Simulation summary

HSE06 run on CaSiF6 (space group R-3) finished: calculated max. energy gap near EF = 10.16 eV, calculated highest occupied to lowest unoccupied eigenvalue gap = 10.16 eV
GW (G0W0 from r2SCAN) run on SbAs3Te6 (space group P2_1/m), substitutional phosphorus impurity at the arsenic site (site 1 of 3), 1 of 12 replaced finished: calculated max. energy gap near EF = 0.633 eV, calculated highest occupied to lowest unoccupied eigenvalue gap = 0.633 eV
DD-r2SCANH run on TeO2 (space group P2_12_12_1) finished: calculated max. energy gap near EF = 4.743 eV, calculated highest occupied to lowest unoccupied eigenvalue gap = 4.743 eV [lab value: TeO2 (P41212): optical gap = 3.5 eV]
r2SCAN+D3(BJ)-ATM run on copper iridium sulfide CuIrS2 (space group P2_1/m) finished: calculated max. energy gap near EF = 1.114 eV, calculated highest occupied to lowest unoccupied eigenvalue gap = 1.114 eV
DD-RSH-CAM run on copper zinc tin sulfide Cu2ZnSnS4 (space group P-42c) finished: calculated max. energy gap near EF = 1.631 eV, calculated highest occupied to lowest unoccupied eigenvalue gap = 1.631 eV
DD-PBE0 run on Zn6S3Se2Te (space group Cm), neutral Te-on-S antisite (site 1 of 3), 36-atom cell finished: calculated max. energy gap near EF = 2.079 eV, calculated highest occupied to lowest unoccupied eigenvalue gap = 2.079 eV
r2SCAN+rVV10+SOC run on PbO (space group P63mc) finished: calculated max. energy gap near EF = 1.793 eV, calculated highest occupied to lowest unoccupied eigenvalue gap = 1.793 eV [lab value: PbO (phase not stated): band gap = 2.8 eV]
LDA run on lithium aluminum selenide LiAlSe2 (space group I-42d) finished: calculated max. energy gap near EF = 2.896 eV, calculated highest occupied to lowest unoccupied eigenvalue gap = 2.896 eV [lab value: LiAlSe2 (Pna21): band gap = 3.6 eV (powder, optical band gap)]
LDA run on scheelite-type CaMoO4 (space group I4_1/a), substitutional potassium impurity at the calcium site, 1 of 4 replaced finished: calculated max. energy gap near EF = 3.457 eV, calculated highest occupied to lowest unoccupied eigenvalue gap = 0.000 eV [lab value: undoped CaMoO4 (I41/a): band gap = 3.87 eV (powder, optical band gap)]
HSE06 run on Tl4SiS4 (space group Cc), Hg substituting for Tl (site 1 of 4), 1 in 16 finished: calculated max. energy gap near EF = 1.062 eV, calculated highest occupied to lowest unoccupied eigenvalue gap = 0.617 eV, net μ_spin per cell = 1 μB, maximum local spin moment = 0.214 μB [lab value: undoped Tl4SiS4 (phase not stated): band gap = 2.2 eV]
HSE06 run on BaLaZnNbO6 (space group P1), neutral oxygen vacancy (site 1 of 6), supercell of 40 atoms finished: calculated max. energy gap near EF = 2.493 eV, calculated highest occupied to lowest unoccupied eigenvalue gap = 2.493 eV
M06-2X run on magnesium boride MgB4 (space group Pnma) finished: calculated max. energy gap near EF = 2.454 eV, calculated highest occupied to lowest unoccupied eigenvalue gap = 2.454 eV
HSE06 run on SrPbTeO6 (space group P312), neutral strontium interstitial, supercell of 27 atoms finished: calculated max. energy gap near EF = 2.204 eV, calculated highest occupied to lowest unoccupied eigenvalue gap = 2.204 eV
GW (G0W0 from HSE06) run on YPb2SbO6 (space group C2/m), substitutional scandium impurity at the yttrium site, 1 of 4 replaced finished: calculated max. energy gap near EF = 3.603 eV, calculated highest occupied to lowest unoccupied eigenvalue gap = 3.603 eV
PBEsol+U run on triclinic La2W2O9, substitutional gadolinium impurity at the lanthanum site (site 1 of 2), 1 of 4 replaced finished: calculated max. energy gap near EF = 2.903 eV, calculated highest occupied to lowest unoccupied eigenvalue gap = 2.903 eV
r²SCAN run on CaCuF5 (space group C2/c), Y substituting for Ca, 1 in 4 (remark: not the ground state) finished: calculated max. energy gap near EF = 4.692 eV, calculated highest occupied to lowest unoccupied eigenvalue gap = 0.000 eV
RS-DDH run on barium lanthanum niobium oxide Ba2LaNbO6 (space group C2/m), substitutional gallium impurity at the niobium site, 1 of 4 replaced finished: calculated max. energy gap near EF = 3.406 eV, calculated highest occupied to lowest unoccupied eigenvalue gap = 0.704 eV, net μ_spin per cell = 2 μB, maximum local spin moment = 0.352 μB
r²SCAN run on Mg3Cd4S6Se (space group Cm) finished: calculated max. energy gap near EF = 2.085 eV, calculated highest occupied to lowest unoccupied eigenvalue gap = 2.085 eV
HSE06 run on Cd4GeSiO8 (space group P2/m) finished: calculated max. energy gap near EF = 2.406 eV, calculated highest occupied to lowest unoccupied eigenvalue gap = 2.406 eV
GGA-PBEsol run on 24R-SiC (space group R3m), substitutional tungsten impurity at the silicon site (site 4 of 8), 4.17% W-doped finished: calculated max. energy gap near EF = 1.141 eV, calculated highest occupied to lowest unoccupied eigenvalue gap = 0.000 eV [lab value: undoped SiC (24-layer polytype, R3m): band gap = 2.73 eV (the lowest indirect exciton gap, at an unstated temperature)]
GGA-PBEsol run on Cd2Zn3Se5 (space group R3m) finished: calculated max. energy gap near EF = 0.683 eV, calculated highest occupied to lowest unoccupied eigenvalue gap = 0.683 eV
HSE06 run on KTlPb2Br6 (space group R3), S substituting for Br (site 1 of 2), 1 in 18 finished: calculated max. energy gap near EF = 2.058 eV, calculated highest occupied to lowest unoccupied eigenvalue gap = 0.897 eV, net μ_spin per cell = 1 μB, maximum local spin moment = 0.413 μB
r²SCAN run on MgZnSeTe (space group R3m), substitutional bromine impurity at the selenium site, 1 of 16 replaced finished: calculated max. energy gap near EF = 2.072 eV, calculated highest occupied to lowest unoccupied eigenvalue gap = 0.000 eV
WC run on monoclinic Y2O3, substitutional gold impurity at the yttrium site (site 1 of 3), 16.7% Au-doped (remark: doubtful: the cells may differ in a second way, such as a distortion that only some of them made, so their differences needn't come from the stated change) finished: calculated max. energy gap near EF = 2.016 eV, calculated highest occupied to lowest unoccupied eigenvalue gap = 2.016 eV [lab value: undoped Y2O3 (cubic, Ia-3): band gap = 5.6 eV]
WC run on MgAs2O6 (space group P-31m), neutral arsenic interstitial, supercell of 27 atoms finished: calculated max. energy gap near EF = 0.948 eV, calculated highest occupied to lowest unoccupied eigenvalue gap = 0.000 eV
HSE06 run on beryllium copper bromide BeCu2Br4 (space group I-42m), substitutional selenium impurity at the bromine site, 1 of 20 replaced finished: calculated max. energy gap near EF = 2.454 eV, calculated highest occupied to lowest unoccupied eigenvalue gap = 1.053 eV, net μ_spin per cell = 1 μB, maximum local spin moment = 0.285 μB
HSE06 run on B-type Sc2O3 (space group C2/m), substitutional sodium impurity at the scandium site (site 3 of 3), 1 of 12 replaced (remark: doubtful: a hybrid seldom loses a moment, so this one has probably kept a false state from its start) finished: calculated max. energy gap near EF = 2.944 eV, calculated highest occupied to lowest unoccupied eigenvalue gap = 1.530 eV, net μ_spin per cell = 0.001 μB, maximum local spin moment = 0.667 μB [lab value: undoped Sc2O3 (cubic, Ia-3): band gap = 6.0 eV]
PBEsol0 run on mcbirneyite (Cu3V2O8) finished: calculated max. energy gap near EF = 3.454 eV, calculated highest occupied to lowest unoccupied eigenvalue gap = 3.454 eV, maximum local spin moment = 0.762 μB [lab value: band gap = 2.18 eV (powder, diffuse reflectance)]
DSH run on Sr8AuAs5 (space group I-4), neutral Au-on-As antisite (site 1 of 2), 28-atom cell (remark: doubtful: the moment doesn't fit the electron count, so bands are partly filled on this k-mesh) finished: calculated max. energy gap near EF = 1.195 eV, calculated highest occupied to lowest unoccupied eigenvalue gap = 0.000 eV, net μ_spin per cell = 0.750 μB, maximum local spin moment = 0.054 μB
HISS+SOC run on SbSeCl, ultrathin sheet finished: calculated max. energy gap near EF = 2.041 eV, calculated highest occupied to lowest unoccupied eigenvalue gap = 2.041 eV
HSE12 run on sodium palladium oxide Na2Pd3O4 (space group Immm) finished: calculated max. energy gap near EF = 2.578 eV, calculated highest occupied to lowest unoccupied eigenvalue gap = 2.578 eV
r2SCAN+rVV10 run on Hf3Zr2S9Se (space group P3m1), substitutional chlorine impurity at the sulfur site (site 7 of 9), 1 of 27 replaced (remark: doubtful) finished: calculated max. energy gap near EF = 0.466 eV